[HSE] Cu2Pd6B [#225] (remark: doubtful): density of states within about 0.4 eV of the Fermi level = 0.294 states/eV per atom
[HSE] (10-10) Ga5RhZr3 surface [#189], 17.2 Å thick layer: density of states within about 0.2 eV of the Fermi level = 0.234 states/eV per atom
[r²SCAN] TiW4 [I4/m], (110) surface, 5.0 Å film: work function = 4.16 eV
[r²SCAN] W5Ta4 [#164]: lattice constant a = 4.551 Å, lattice constant c = 8.366 Å, density = 18.18 g/cm³, mean distance to the nearest neighbour = 2.739 Å, shortest distance between two atoms = 2.700 Å
[r²SCAN] InPt2ScSr [#119]: lattice constant a = 4.364 Å, lattice constant c = 12.01 Å
[vdW-DF2] anatase TiO2 [I41/amd], P substituting for Ti, 1 in 10 (remark: doubtful): net spin moment of the cell = 0.109 μB, largest spin moment on one atom = 0.024 μB
[BEEF-vdW] CoRuMoSi3 [#160], aluminum replacing silicon (next to 4 Co and 6 Si), 1/18 substitution: density of states within about 0.4 eV of the Fermi level = 0.391 states/eV per atom
[r2SCAN+D3(BJ)] 1T-SnSe2 [P-3m1]: volume = 26.3 Å³ per atom [experiment: volume = 25.74 Å³/atom (diffraction)]
[r2SCAN+SOC] Pd2Au [I4/mmm], Ga substituting for Au, 1 in 9 (remark: doubtful: it includes the strain energy of another functional's geometry): substitution energy = -1.36 eV
[r²SCAN] Ga8Te3Se5, sheet: calculated widest gap near the Fermi level = 1.906 eV, calculated gap between filled and empty levels = 1.906 eV
[vdW-DF2] (10-10) Sn3Co2RuSc3 surface [#189], 6.4 Å thick layer: net moment = 0.00 μB per atom
[HSE] Al4GaIn3Sb8 [#6]: volume = 31.3 Å³ per atom
[GGA-PBEsol] GaMn6ZrGe5 [#187]: density of states within about 0.4 eV of the Fermi level = 0.627 states/eV per atom, spin polarisation near the Fermi level = 25.14 %, largest spin moment on one atom = 2.004 μB
[M06-SX] Zr3HfO8 [#121]: volume = 11.3 Å³ per atom
[LDA (VWN)] Al6OsReU4 [#164] (remark: doubtful: it includes the strain energy of another functional's geometry): energy of mixing from U2OsAl3 and U2ReAl3 in the P63/mmc structure = 1.159 meV/atom
[r²SCAN] YC3O6H3 [#160], neutral hydrogen monovacancy, supercell size: 26 atoms, reference: pure elements: defect formation energy = 1.96 eV
[optB86b-vdW] Ni2Ge [#189], arsenic replacing germanium (site 1 of 2), 1/9 substitution (remark: doubtful: it includes the strain energy of another functional's geometry): substitution energy = 0.17 eV
[HSE] (101) Cu4Ni surface [#139], 5.0 Å thick layer: density of states within about 0.2 eV of the Fermi level = 0.334 states/eV per atom
[optPBE-vdW] CaAuBi [Cmc21], Mg substituting for Au, 1 in 8 (remark: doubtful: it includes the strain energy of another functional's geometry): substitution energy = 0.56 eV
[BLYP] Al6CoSi2 [#157]: density of states within about 0.4 eV of the Fermi level = 0.254 states/eV per atom
[HSE] SO3 [#14]: calculated widest gap near the Fermi level = 7.488 eV, calculated gap between filled and empty levels = 7.488 eV
[GGA-PBEsol] (110) BiAu2Mg surface [#123], 4.8 Å thick layer: work function = 3.87 eV
[PET-OMat-S (machine-learned potential)] Hg3CdSe3Te [#160], bismuth replacing mercury, 1/12 substitution: substitution energy = 0.21 eV
[r2SCAN+SOC] (110) Zn2Pt2Ti surface [#12], 9.8 Å thick layer: density of states within about 0.2 eV of the Fermi level = 0.625 states/eV per atom